Computed values

At the DD-r2SCANH with spin-orbit coupling level, orthorhombic BaSiN2 (Cmce, orthorhombic) shows a calculated bandgap of 4.81 eV. Experiment gives it an optical gap of 4.1 eV (roughly, at an unstated temperature).
According to r2SCAN, clinobarylite (BaBe2Si2O7) has a ΔEf of -3.16 eV atom⁻¹.